{"formula": "In4Te3", "sg": "Pnnm", "xc": "vdW-DF-cx", "V/N [A^3/atom]": 31.4, "expt.": "volume 31.62 Å³/atom (diffraction)"}
{"formula": "Ba2V4Te3O18", "sg": "C2/c", "xc": "DFT (PBEsol)", "V/N [A^3/atom]": 14.9, "expt.": "volume 15.09 Å³/atom (293 K, diffraction)"}
{"formula": "1T-HfTe2", "sg": "P-3m1", "xc": "r²SCAN+D4", "V/N [A^3/atom]": 31.5}
{"formula": "Tl4PbTe3", "sg": "I4/mcm", "xc": "rev-vdW-DF2", "V/N [A^3/atom]": 32.8, "expt.": "volume 31.96 Å³/atom (diffraction)"}
{"formula": "rock-salt TaC", "sg": "Fm-3m", "xc": "r²SCAN-L", "V/N [A^3/atom]": 11.2, "expt.": "volume 11.04 Å³/atom (diffraction)"}
{"formula": "K2CuIn3Se6", "sg": "C2/c", "xc": "optB88-vdW", "V/N [A^3/atom]": 29.7, "expt.": "volume 28.88 Å³/atom (293 K, diffraction)"}
{"formula": "Rb2CO3", "sg": "P21/c", "xc": "PET-OMat (a learned potential that was trained on PBE), at its own relaxed structure and not DFT's", "V/N [A^3/atom]": 19.3, "expt.": "volume 17.98 Å³/atom (diffraction)"}
{"formula": "K2CuGa3Se6", "sg": "C2/c", "xc": "DFT (r2SCAN)", "V/N [A^3/atom]": 26.4, "expt.": "volume 26.18 Å³/atom (293 K, diffraction)"}
{"formula": "NbPt3", "sg": "P21/m", "xc": "rVV10", "V/N [A^3/atom]": 16.4, "expt.": "volume 15.35 Å³/atom (diffraction)"}
{"formula": "NaV2O5", "sg": "Pmmn", "xc": "BLYP", "V/N [A^3/atom]": 13.5, "expt.": "volume 12.12 Å³/atom (diffraction)"}
{"formula": "delta-NaAsSe2", "xc": "optB88-vdW", "V/N [A^3/atom]": 26.3, "expt.": "volume 26.13 Å³/atom (diffraction)"}
{"formula": "CeMoO4Cl", "sg": "Pc", "xc": "vdW-DF3-opt2", "V/N [A^3/atom]": 15.2, "expt.": "volume 15.71 Å³/atom (297 K, diffraction)"}
{"formula": "ZrGeTe4", "sg": "Cmc21", "xc": "revPBE", "remark": "it relaxed far from the starting structure", "V/N [A^3/atom]": 44.8, "expt.": "volume 29.04 Å³/atom (150 K, diffraction)"}
{"formula": "BaFe12O19", "sg": "P63/mmc", "xc": "r²SCAN+U", "V/N [A^3/atom]": 11.0, "expt.": "volume 10.75 Å³/atom (diffraction)"}
{"formula": "Ca3Cr2Si3O12", "sg": "Ia-3d", "xc": "r²SCANh", "V/N [A^3/atom]": 10.7, "expt.": "volume 10.79 Å³/atom (diffraction)"}
{"formula": "CaB6", "sg": "Pm-3m", "xc": "DFT (r2SCAN)", "V/N [A^3/atom]": 10.1, "expt.": "volume 10.17 Å³/atom (diffraction)"}
{"formula": "perovskite KCoF3", "sg": "Pm-3m", "xc": "RPBE", "V/N [A^3/atom]": 14.8, "expt.": "volume 13.49 Å³/atom (diffraction)"}
{"formula": "chalcopyrite AgAlS2", "xc": "vdW-DF2", "V/N [A^3/atom]": 23.2, "expt.": "volume 20.80 Å³/atom (diffraction)"}
{"formula": "Na2SO3", "sg": "P-3", "xc": "PET-MAD (a learned potential that was trained on r²SCAN), at its own relaxed structure and not DFT's", "V/N [A^3/atom]": 12.8, "expt.": "volume 13.10 Å³/atom (diffraction)"}
{"formula": "full-Heusler Co2MnGe", "xc": "PET-OMat (a learned potential that was trained on PBE), at its own relaxed structure and not DFT's", "V/N [A^3/atom]": 11.8}
{"formula": "face-centered cubic Au", "xc": "OFR2", "V/N [A^3/atom]": 17.2, "expt.": "volume 16.88 Å³/atom (293 K, diffraction)"}
{"formula": "HgCr2S4", "sg": "Fd-3m", "xc": "DFT (PBEsol)", "V/N [A^3/atom]": 18.8}
{"formula": "calcite-type GaBO3", "xc": "optB88-vdW", "V/N [A^3/atom]": 8.8, "expt.": "volume 8.53 Å³/atom (100 K, diffraction)"}
{"formula": "VMoO5", "sg": "P4/n", "xc": "B3LYP", "V/N [A^3/atom]": 15.4, "expt.": "volume 13.30 Å³/atom (diffraction)"}